Simulation summary

xenotime holmium phosphate was studied in HSE, where its density equals 6.09 g/cc and its decomposition energy (negative if stable) equals -175 meV/atom.

Within r2SCAN+rVV10, TaReO6 (P21/m, No. 11) is found to have a density of 7.57 g/cc, a decomposition energy (negative if stable) of 43 meV/atom and a cohesive energy E_c of 6.43 eV atom⁻¹.

Within r2SCAN+U, Na3Fe5O9 (C2/c, No. 15) is found to have a density of 3.81 g/cc and a decomposition energy (negative if stable) of 10 meV/atom.

calcium metaborate (Pbcn, No. 60) was studied in HSE, where its magnetization M equals 0.00 μ_B/atom.

Within r2SCAN+rVV10, Na2BaSi4 (Ima2) is found to have a compression modulus of 30 GPa.

Within r²SCAN, PdPb2 (I4/mcm) (no spin) is found to have a calculated band gap of 0.00 eV. Experimentally, PdPb2 (I4/mcm) has a band gap of 0 eV (a metal, no gap).

The (31-1) surface of BiIn3Te3 (Cm, No. 8) was studied in r2SCAN+rVV10, where its surface formation energy equals 0.35 J/m².

A neutral Cd vacancy in zinc-blende CdSe (F-43m) was studied in r2SCAN+rVV10, where its change in net spin moment caused by a single vacancy equals 0.00 Bohr magnetons.